When Cs2AgInCl6 (Fm-3m) is measured, the volume is 28.68 Å³/atom (213 K, diffraction). Calculations on elpasolite caesium silver indium chloride with HSE06 yield a V/N of 29.8 Å³ per atom.
As measured, Cs2SO4 (Pnma) has a volume of 20.00 Å³/atom (diffraction). With HSE06+D3, we obtain for cesium sulphate (Pnma, #62) a V/N of 19.6 Å³ per atom.
With optB88-vdW, we obtain for rock salt baria (Fm$\bar{3}$m, #225) a V/N of 21.3 Å³ per atom.
Calculations on chromium(III) oxide chloride (Pmmn, #59) with BEEF-vdW yield a V/N of 17.2 Å³ per atom.
Calculations on Na2Ti2As2O (I4/mmm) with vdW-DF3-opt2 yield a V/N of 17.7 Å³ per atom.
Measurements on Rb(H2SeO3)(HSeO3) (P212121) find a volume of 13.84 Å³/atom (diffraction). Calculations on Rb(H$_2$SeO$_3$)(HSeO$_3$) (P2$_1$2$_1$2$_1$, #19) with revTPSS yield a V/N of 14.9 Å³ per atom.
With HSEsol, we obtain for HfAg (P4/nmm, #129) a V/N of 19.0 Å³ per atom.
Experimentally, HfRh (Pm-3m) has a volume of 16.80 Å³/atom (diffraction). With LAK, we obtain for HfRh (Pm$\bar{3}$m, #221) a V/N of 17.9 Å³ per atom.
Experiment gives InP (F-43m) a volume of 25.03 Å³/atom (diffraction). Calculations on zinc blende indium monophosphide with optB88-vdW yield a V/N of 26.3 Å³ per atom.
As measured, BaTi5O11 (P21/c) has a volume of 11.77 Å³/atom (diffraction). With HSEsol, we obtain for barium pentatitanate (P2$_1$/c, #14) a V/N of 11.5 Å³ per atom.
Experimentally, KFeO2 (Pbca) has a volume of 15.55 Å³/atom (diffraction). Calculations on potassium monoferrite (Pbca, #61) with r2SCAN+U yield a V/N of 15.6 Å³ per atom.
Experiment gives Be2C (Fm-3m) a volume of 6.77 Å³/atom (diffraction). With PBE+D3, we obtain for Be2C (Fm-3m) a V/N of 6.5 Å³ per atom.